Computed values

Q: What does GGA-PBE give for Ti1 V1 W2 (P2/m, #10)?
A: The cell volume per atom is 15.5 Å^3/atom.

Q: What does r2SCAN meta-GGA give for As2 Hg2 Sr1 (P-3m1, #164)?
A: The cell volume per atom is 26.4 Å^3/atom.

Task: estimate the MACE-MPA-0 (machine-learned potential) result for Ti2PtZn (P4/mmm).
Answer: cell volume per atom 15.7 Å^3/atom

Task: estimate the GGA-PBE result for CoNiB (Ima2).
Answer: cell volume per atom 8.7 Å^3/atom

Q: What does GFN1-xTB (tight binding) give for β-copper(I) chloride ((0001) biaxial strain, ε = +3%)?
A: The cell volume per atom is 21.4 Å^3/atom.
In the lab, unstrained CuCl (P63mc) shows a volume of 21.25 Å³/atom (diffraction).

Q: What does r2SCAN meta-GGA give for Hf2 Mo3 N6 W1 (P3m1, #156) (-1.6% axial strain in the [0001] direction)?
A: The cell volume per atom is 10.5 Å^3/atom.

Q: What does r2SCAN meta-GGA give for PtAuNi2Si2 (P3m1)?
A: The cell volume per atom is 14.0 Å^3/atom.

Task: estimate the Stillinger-Weber (force field) result for CdS (P63mc).
Answer: cell volume per atom 24.8 Å^3/atom
Experiment gives CdS (F-43m) a volume of 24.81 Å³/atom (diffraction).

Task: estimate the PBE+D3(BJ) result for niobium disulfide (NbS2) (P-3m1, #164).
Answer: cell volume per atom 18.2 Å^3/atom

Task: estimate the r2SCAN meta-GGA result for L12-ordered AgAu3 ((001) biaxial strain, ε = +1.5%).
Answer: cell volume per atom 17.5 Å^3/atom

Q: What does GGA-PBE give for ordered Sn0.2Si0.8C (I-4m2, #119) (P = 15 GPa)?
A: The cell volume per atom is 10.8 Å^3/atom.

Q: What does DFT-LDA give for Bi2 Cs1 (Fd-3m, #227)?
A: The cell volume per atom is 36.9 Å^3/atom.

Q: What does Stillinger-Weber (force field) give for Zn5S4Te (I-4m2) (-4.5% biaxial strain in the (001) plane)?
A: The cell volume per atom is 21.1 Å^3/atom.

Q: What does EAM (force field) give for Co1 Fe1 (Pm-3m, #221)?
A: The cell volume per atom is 11.4 Å^3/atom.
As measured, it has a volume of 11.66 Å³/atom (diffraction).

Task: estimate the GFN1-xTB (tight binding) result for Ge1 N4 Si2 (Pm, #6) ((001) biaxial strain, ε = +3%).
Answer: cell volume per atom 12.2 Å^3/atom

Q: What does GGA-PBEsol give for Ag1 Cs2 K3 O2 Te1 (P-4m2, #115)?
A: The cell volume per atom is 33.2 Å^3/atom.

Task: estimate the WC result for trigonal Se (P3221) (remark: doubtful: it relaxed to a cell whose proportions differ from the given one's by over 8%).
Answer: cell volume per atom 23.9 Å^3/atom
As measured, it has a volume of 27.26 Å³/atom (diffraction).

Task: estimate the GGA-PBEsol result for rhombohedral lanthanum aluminate (R-3c, #167) ((0001) biaxial strain, ε = -2%).
Answer: cell volume per atom 10.5 Å^3/atom
In the lab, unstrained LaAlO3 (R-3c) shows a volume of 11.05 Å³/atom (diffraction).

Q: What does GGA-PBE give for ordered Sc0.75In0.25N (C2/m, #12)?
A: The cell volume per atom is 11.9 Å^3/atom.

Task: estimate the PBE+U result for Cl2 Gd2 I1 N1 (Pbcn, #60).
Answer: cell volume per atom 28.2 Å^3/atom

Q: What does SevenNet-0 (machine-learned potential) give for AuIn2 (R3m)?
A: The cell volume per atom is 24.0 Å^3/atom.
When AuIn2 (Fm-3m) is measured, the volume is 22.91 Å³/atom (diffraction).

Task: estimate the PET-OMAD-S (machine-learned potential) result for VWN2 (R-3m) (at 10 GPa) (remark: doubtful: it relaxed to a cell whose proportions differ from the given one's by over 8%).
Answer: cell volume per atom 9.0 Å^3/atom

Task: estimate the r2SCAN+D3(BJ)-ATM result for TiPtS2Se2 (P2/m).
Answer: cell volume per atom 21.1 Å^3/atom

Task: estimate the PET-MAD-S 1.6+D3(BJ) (machine-learned potential) result for lithium thiophosphate (Li3PS4) (I-42m, #121).
Answer: cell volume per atom 18.9 Å^3/atom